Simulation summary

compound & symmetry & case & theory & theoretical smallest direct gap [eV] & experiment \\
\hline
SnGeO4 & No. 65 & +2.25% shear strain between [010] and [001] & GW (G₀W₀@PBE) & 2.092 & - \\
Ta2O5 & Pbam & +3.6% shear strain between [100] and [010] & mBJ & 4.225 & unstrained Ta2O5 (Amm2): band gap = 4.0 eV (powder, diffuse reflectance) \\
MgScTe2I & I-4m2 & - & DFT (PBEsol) & 0.832 & - \\
SnSi4C5 & No. 156 & - & DFT (PBEsol) & 2.223 & - \\
cubic perovskite PbSnO3 & Pm-3m & - & GW (G₀W₀@PBE) & 4.256 & PbSnO3 (Fd-3m): band gap = 2.8 eV (powder, UV-vis diffuse reflectance) \\
paraelectric LiNbO3 & R-3c & - & HSE06@PBE & 4.533 & LiNbO3 (R3c): smallest direct gap = 3.8 eV (single crystal, optical absorption) \\
Sn2SSe & - & sheet, +2.4% uniaxial strain along a shortest lattice vector, other dimensions held & WC & 0.956 & - \\
α-silicon nitride & - & +4.5% shear strain between [11-20] and [0001] & PBE0 & 6.844 & unstrained Si3N4 (P31c): optical gap = 5.6 eV (powder, diffuse reflectance edge) \\